With r2SCAN+U shifted to the HSE06 gap, we obtain for Li₂CoAlO₄ [C2/m] a static index of refraction (electronic only) of 1.95, an optical dielectric constant of 3.80, an index of refraction at 589 nm of 2.00, a Δn(λ → ∞) of 0.134, a birefringence (λ = 589 nm) of 0.152 and an Abbe number (νd) of 28. Calculations on KNaMnBr4 [P21/m] with r2SCAN+U+rVV10 shifted to the HSE06 gap yield a static index of refraction (electronic only) of 1.73, an optical dielectric constant of 2.98, an index of refraction at 589 nm of 1.76, a Δn(λ → ∞) of 0.020, a birefringence (λ = 589 nm) of 0.022 and an Abbe number (νd) of 32. Calculations on CaIn₂F₈ [C2/m] with r2SCAN shifted to the HSE06 gap yield a static index of refraction (electronic only) of 1.48, an optical dielectric constant of 2.20, an index of refraction at 589 nm of 1.49, a Δn(λ → ∞) of 0.034, a birefringence (λ = 589 nm) of 0.035 and an Abbe number (νd) of 73. With r2SCAN+rVV10 shifted to the HSE06 gap, we obtain for RbLaSe₂ [R3̄m] a static index of refraction (electronic only) of 2.22, an optical dielectric constant of 4.93, an index of refraction at 589 nm of 2.36, a Δn(λ → ∞) of 0.117, a birefringence (λ = 589 nm) of 0.155 and an Abbe number (νd) of 11. With r2SCAN+rVV10 shifted to the HSE06 gap, we obtain for RbAgZnSe₂ [Cmme] a static index of refraction (electronic only) of 2.31, an optical dielectric constant of 5.34, an index of refraction at 589 nm of 2.46, a Δn(λ → ∞) of 0.092, a birefringence (λ = 589 nm) of 0.119 and a direct optical absorption onset E_onset at 1 μm⁻¹ of 3.15 eV. With r2SCAN shifted to the HSE06 gap, we obtain for cuspidine (Ca₄Si₂O₇F₂) a static index of refraction (electronic only) of 1.61, an optical dielectric constant of 2.59, an index of refraction at 589 nm of 1.62, a Δn(λ → ∞) of 0.009, a birefringence (λ = 589 nm) of 0.010 and an Abbe number (νd) of 67. When it is measured, the refractive index is 1.595 (cuspidine, at 589 nm, single listed index). Calculations on RbScVBr₆ [P3̄1c] with r2SCAN+U+rVV10 shifted to the HSE06 gap yield a static index of refraction (electronic only) of 1.80, an optical dielectric constant of 3.22, an index of refraction at 589 nm of 1.84, a Δn(λ → ∞) of 0.031, a birefringence (λ = 589 nm) of 0.042 and an Abbe number (νd) of 22. Calculations on orthorhombic Sr2Si [Pnma] with r2SCAN shifted to the HSE06 gap yield a static index of refraction (electronic only) of 3.52, an optical dielectric constant of 12.4, an index of refraction at 589 nm of 4.17, a Δn(λ → ∞) of 0.041, a birefringence (λ = 589 nm) of 0.733 and a direct optical absorption onset E_onset at 1 μm⁻¹ of 0.84 eV. Calculations on Rb₃Ge₂Cl₇ [I4/mmm] with r2SCAN+rVV10 shifted to the HSE06 gap yield a static index of refraction (electronic only) of 2.13, an optical dielectric constant of 4.52, an index of refraction at 589 nm of 2.27, a Δn(λ → ∞) of 0.236, a birefringence (λ = 589 nm) of 0.283 and a direct optical absorption onset E_onset at 1 μm⁻¹ of 1.72 eV. Calculations on BaLuCuTe₂Se [Cmcm] with r2SCAN+rVV10 shifted to the HSE06 gap yield a static index of refraction (electronic only) of 2.77, an optical dielectric constant of 7.67, an index of refraction at 589 nm of 3.10, a Δn(λ → ∞) of 0.056, a birefringence (λ = 589 nm) of 0.123 and a direct optical absorption onset E_onset at 1 μm⁻¹ of 1.96 eV. With r2SCAN+rVV10 shifted to the HSE06 gap, we obtain for Sr₂SnI₆ [C2/m] a static index of refraction (electronic only) of 2.11, an optical dielectric constant of 4.46, an index of refraction at 589 nm of 2.23, a Δn(λ → ∞) of 0.051, a birefringence (λ = 589 nm) of 0.065 and an Abbe number (νd) of 12. With r2SCAN+rVV10 shifted to the HSE06 gap, we obtain for KCdPuCl₆ [P3̄1c] a static index of refraction (electronic only) of 1.65, an optical dielectric constant of 2.71, an index of refraction at 589 nm of 1.66, a Δn(λ → ∞) of 0.029, a birefringence (λ = 589 nm) of 0.032 and an Abbe number (νd) of 52. With r2SCAN shifted to the HSE06 gap, we obtain for ordered Ba₀.₂₅Sr₀.₇₅O [Pm3̄m] a static index of refraction (electronic only) of 1.85, an optical dielectric constant of 3.43, an index of refraction at 589 nm of 1.89, an Abbe number (νd) of 34, a direct optical absorption onset E_onset at 1 μm⁻¹ of 4.29 eV and a calculated absorption onset energy minus bandgap of 0.37 eV. With r2SCAN+rVV10 shifted to the HSE06 gap, we obtain for Pb2ZnO2Br2 [C2/m] a static index of refraction (electronic only) of 2.28, an optical dielectric constant of 5.19, an index of refraction at 589 nm of 2.38, a Δn(λ → ∞) of 0.126, a birefringence (λ = 589 nm) of 0.150 and an Abbe number (νd) of 17. With r2SCAN shifted to the HSE06 gap, we obtain for La₂TiVS₆ [P2₁/c] a static index of refraction (electronic only) of 3.22, an optical dielectric constant of 10.4, an index of refraction at 589 nm of 1.73, a Δn(λ → ∞) of 0.190, a birefringence (λ = 589 nm) of 1.183 and a direct optical absorption onset E_onset at 1 μm⁻¹ of 1.37 eV. With r2SCAN+rVV10 shifted to the HSE06 gap, we obtain for K₃AtBr₂ [P3̄m1] a static index of refraction (electronic only) of 1.70, an optical dielectric constant of 2.89, an index of refraction at 589 nm of 1.74, a Δn(λ → ∞) of 0.002, a birefringence (λ = 589 nm) of 0.001 and an Abbe number (νd) of 27. With r2SCAN+rVV10 shifted to the HSE06 gap, we obtain for SnS₂ [R3̄m] a static index of refraction (electronic only) of 2.58, an optical dielectric constant of 6.66, an index of refraction at 589 nm of 2.74, a Δn(λ → ∞) of 0.160, a birefringence (λ = 589 nm) of 0.182 and a direct optical absorption onset E_onset at 1 μm⁻¹ of 2.76 eV. Experiment gives SnS2 (CdI2 type, P-3m1) a size of the birefringence of 0.69 (single crystal, at 690 nm). Experiment gives SnS2 (P-3m1) a refractive index of 2.16 (at 589 nm, least principal value) and an electronic permittivity of 7.6 (in the basal plane). Calculations on Ga₂Te₃ [C2/m] with r2SCAN+rVV10 shifted to the HSE06 gap yield a static index of refraction (electronic only) of 3.28, an optical dielectric constant of 10.8, an index of refraction at 589 nm of 3.73, a Δn(λ → ∞) of 0.576, a birefringence (λ = 589 nm) of 0.828 and a direct optical absorption onset E_onset at 1 μm⁻¹ of 0.89 eV. Calculations on In₂NpBr₈ [C2/m] with r2SCAN+rVV10 shifted to the HSE06 gap yield a static index of refraction (electronic only) of 1.95, an optical dielectric constant of 3.80, an index of refraction at 589 nm of 2.04, a Δn(λ → ∞) of 0.207, a birefringence (λ = 589 nm) of 0.275 and a direct optical absorption onset E_onset at 1 μm⁻¹ of 2.65 eV. Calculations on YInSe₃ [R3m] with r2SCAN+rVV10 shifted to the HSE06 gap yield a static index of refraction (electronic only) of 2.59, an optical dielectric constant of 6.73, an index of refraction at 589 nm of 2.83, a Δn(λ → ∞) of 0.096, a birefringence (λ = 589 nm) of 0.184 and a direct optical absorption onset E_onset at 1 μm⁻¹ of 1.71 eV. Calculations on Cs2TiSe4 [C2/m] with r2SCAN+rVV10 shifted to the HSE06 gap yield a static index of refraction (electronic only) of 2.22, an optical dielectric constant of 4.94, an index of refraction at 589 nm of 2.44, a Δn(λ → ∞) of 0.371, a birefringence (λ = 589 nm) of 0.533 and a direct optical absorption onset E_onset at 1 μm⁻¹ of 2.66 eV. With r2SCAN+rVV10 shifted to the HSE06 gap, we obtain for C₉H₁₄AgN₅S₃ [P6₃/m] a static index of refraction (electronic only) of 1.89, an optical dielectric constant of 3.57, an index of refraction at 589 nm of 1.94, a Δn(λ → ∞) of 0.212, a birefringence (λ = 589 nm) of 0.238 and an Abbe number (νd) of 27. Calculations on LiAlPo₂ [I4̄2d] with r2SCAN+rVV10 shifted to the HSE06 gap yield a static index of refraction (electronic only) of 2.66, an optical dielectric constant of 7.08, an index of refraction at 589 nm of 3.05, a Δn(λ → ∞) of 0.026, a birefringence (λ = 589 nm) of 0.131 and a direct optical absorption onset E_onset at 1 μm⁻¹ of 2.22 eV. With r2SCAN shifted to the HSE06 gap, we obtain for layered perovskite K₂SrTa₂O₇ a static index of refraction (electronic only) of 1.93, an optical dielectric constant of 3.74, an index of refraction at 589 nm of 1.97, a Δn(λ → ∞) of 0.052, a birefringence (λ = 589 nm) of 0.052 and an Abbe number (νd) of 33. Calculations on SnP₂O₆ [Cc] with r2SCAN shifted to the HSE06 gap yield a static index of refraction (electronic only) of 1.63, an optical dielectric constant of 2.66, an index of refraction at 589 nm of 1.66, a Δn(λ → ∞) of 0.060, a birefringence (λ = 589 nm) of 0.066 and an Abbe number (νd) of 36. With r2SCAN shifted to the HSE06 gap, we obtain for Y₂RhSbO₇ [Imma] a static index of refraction (electronic only) of 2.10, an optical dielectric constant of 4.41, an index of refraction at 589 nm of 2.16, a Δn(λ → ∞) of 0.062, a birefringence (λ = 589 nm) of 0.081 and an Abbe number (νd) of 25. With r2SCAN+rVV10 shifted to the HSE06 gap, we obtain for C13H9CoNO5 [Imma] a static index of refraction (electronic only) of 1.74, an optical dielectric constant of 3.02, an index of refraction at 589 nm of 1.79, a Δn(λ → ∞) of 0.115, a birefringence (λ = 589 nm) of 0.128 and an Abbe number (νd) of 17. With r2SCAN+rVV10 shifted to the HSE06 gap, we obtain for Na2TlBiCl6 [R3] a static index of refraction (electronic only) of 1.89, an optical dielectric constant of 3.58, an index of refraction at 589 nm of 1.95, a Δn(λ → ∞) of 0.013, a birefringence (λ = 589 nm) of 0.014 and an Abbe number (νd) of 21. Calculations on C₂H₂AgN₇O₄ [P2₁2₁2₁] with r2SCAN+rVV10 shifted to the HSE06 gap yield a static index of refraction (electronic only) of 1.86, an optical dielectric constant of 3.44, an index of refraction at 589 nm of 1.91, a Δn(λ → ∞) of 0.250, a birefringence (λ = 589 nm) of 0.287 and an Abbe number (νd) of 20. With r2SCAN shifted to the HSE06 gap, we obtain for TlNbF₆ [Fm3̄m] a static index of refraction (electronic only) of 1.46, an optical dielectric constant of 2.12, an index of refraction at 589 nm of 1.47, an Abbe number (νd) of 39, a direct optical absorption onset E_onset at 1 μm⁻¹ of 7.57 eV and a calculated absorption onset energy minus bandgap of 2.18 eV. With r2SCAN shifted to the HSE06 gap, we obtain for luzonite-type In₀.₂₅Ga₀.₇₅N a static index of refraction (electronic only) of 2.35, an optical dielectric constant of 5.51, an index of refraction at 589 nm of 2.59, a direct optical absorption onset E_onset at 1 μm⁻¹ of 2.16 eV, a calculated absorption onset energy minus bandgap of 0.01 eV and a direct optical absorption onset E_onset at 10 μm⁻¹ of 3.20 eV. Calculations on K₂HfTe₃O₁₂ [R3̄m] with r2SCAN shifted to the HSE06 gap yield a static index of refraction (electronic only) of 1.80, an optical dielectric constant of 3.24, an index of refraction at 589 nm of 1.83, a Δn(λ → ∞) of 0.040, a birefringence (λ = 589 nm) of 0.046 and an Abbe number (νd) of 33.